Simulation summary

Compound; Symmetry; System; experiment; Functional; Remark; Result
cubic strontium difluoride(111) surface; Fm-3m; 10.2 Å film; -; HSE06@PBE; -; calculated Eg (direct) 8.383 eV
hexagonal HfMoN2(11-20) surface; P-6m2; 4.5 Å film; -; GGA-PBEsol; -; work function φ 3.74 eV
MnP-type cobalt monoarsenide; -; -; -; GGA-PBE; -; magnetic moment per atom 0.12 μB per atom
orthorhombic PdNiGeSi(100) surface; Pmn21; 6.7 Å film; -; GGA-PBE; -; work function φ 4.51 eV
monoclinic InGa5Te6; Cm; -; -; PBEsol+D3(BJ); doubtful: it includes the strain energy of another functional's geometry; E_f -0.22 eV/atom
ScTaO4; I41md; -; -; SCAN; -; average electron effective mass 0.94 m₀
cooperite (platinous sulfide); -; (101) surface, 15.1 Å film; -; GGA-PBEsol; -; electron affinity 5.01 eV
cubic Sc2PtZn(110) surface; Fm-3m; 4.6 Å film; -; LDA; doubtful: it includes the strain energy of another functional's geometry; specific surface energy 1.41 J/m^2
WMoS4; P-6m2; -; WMoS4 (alloy, P63/mmc): band gap 1.4 eV (photoluminescence at ambient conditions); HSE; -; "calculated widest DOS gap near the Fermi level EF 1.401 eV; calculated energy gap between occupied and unoccupied states 1.401 eV"
monoclinic InCu7O4; C2/m; V_{Cu} (q = 0) (site 4 of 4), 24-atom cell, from the pure elements; -; GGA-PBEsol; -; formation enthalpy 0.40 eV
hexagonal ordered Ta0.5Nb0.5C(11-20) surface; P-6m2; 9.1 Å film; -; GGA-PBEsol; -; work function φ 3.98 eV
InAlO3; R3m; (11-20) surface, 11.4 Å film; -; MACE-MPA-0 (machine-learned potential); -; specific surface energy 1.10 J/m^2
Sb4Se3Te3; -; Cl substituting for Se (6-fold site) in a sheet, 1 in 6; -; LDA; -; calculated energy gap between occupied and unoccupied states 0.000 eV
cubic Ni2InSn; Fm-3m; -; -; GGA-PBE; -; "a-axis lattice constant 6.341 angstrom; ρ 9.140 g cm⁻³; average distance from each atom to its closest neighbor 2.746 angstrom; minimum interatomic distance 2.746 angstrom"
trigonal BaCd2Sb2; P-3m1; -; -; PET-OMat-S (machine-learned potential); -; average volume per atom 33.7 Å³ per atom
orthorhombic CaMg3H8; Immm; Ga_{Mg} (site 1 of 2), 1 in 6; -; GGA-PBE; doubtful; "net spin magnetisation per cell 0.481 μB; highest spin magnetic moment among all atomic sites 0.082 μB"
Co3NiSi8; Pm-3m; neutral Co vacancy, 24-atom cell; -; LDA; -; "mean outward relaxation of the nearest neighbours around the defect -0.028 angstrom; max. displacement of host atoms 0.029 angstrom"
monoclinic HfVS4; P2/m; 2D sheet, 2 layers; -; GGA-PBE; -; "near-Fermi-level density of states (DOS, window half-width ≈ 0.2 eV) 0.424 states/eV per atom; spin polarization around the Fermi energy 93.86 %; highest spin magnetic moment among all atomic sites 1.297 μB"
rhombohedral GaAlNAs; R3m; -; -; GGA-PBEsol; -; average volume per atom 16.5 Å³ per atom
monoclinic NiCu6(100) surface; C2/m; 8.3 Å film; -; GGA-PBEsol; -; near-Fermi-level density of states (DOS, window half-width ≈ 0.2 eV) 0.426 states/eV per atom
ilmenite-type magnesium metasilicate(0001) surface; -; 9.1 Å film; -; PBEsol+D3; doubtful: it includes the strain energy of another functional's geometry; specific surface energy 1.70 J/m^2
TaNbAs2; Imm2; (010) surface, 3.4 Å film; -; HSE; -; E_vac − E_VBM 5.14 eV
monoclinic Nb4C4N; Cm; -; -; r²SCAN; -; near-Fermi-level density of states (DOS, window half-width ≈ 0.4 eV) 0.287 states/eV per atom
tetragonal RuAl2(100) surface; I4/mmm; 7.9 Å film; -; HSE; -; work function φ 4.30 eV
MgAl2O4 spinel; Fd-3m; neutral Mg vacancy, 28-atom cell; -; GGA-PBE; -; "net spin magnetisation per cell 2 μB; highest spin magnetic moment among all atomic sites 0.369 μB"
ZnSnN2; P3m1; (11-20) surface, 6.8 Å film; -; HSE; -; calculated Eg (direct) 0.799 eV
gallium mononitride (GaN); -; (10-10) surface, 5.5 Å film; electron affinity 4.06 eV ((10-10) face, scanning tunnelling spectroscopy in vacuum); r2SCAN+rVV10; -; electron affinity 3.75 eV
orthorhombic TaMo(100) surface; Cmmm; 9.7 Å film; -; GGA-PBEsol; -; work function φ 3.97 eV
rhombohedral ordered Si1.5Ge1.5N4; R-3m; -; -; GGA-PBEsol; -; average volume per atom 9.1 Å³ per atom
elemental rhodium (Rh); -; slab model of the (311) surface, about 11 Å thick, with Ru for the outermost Rh; -; GGA-PBEsol; -; near-Fermi-level density of states (DOS, window half-width ≈ 0.2 eV) 1.541 states/eV per atom
MoReS4; C2/m; sheet, 2 layers; -; PBE+D3(BJ); -; cleaving energy 0.60 J/m^2
B1 caesium iodide; -; Br_{I}, 1 in 16; -; GGA-PBEsol; -; substitutional energy -0.34 eV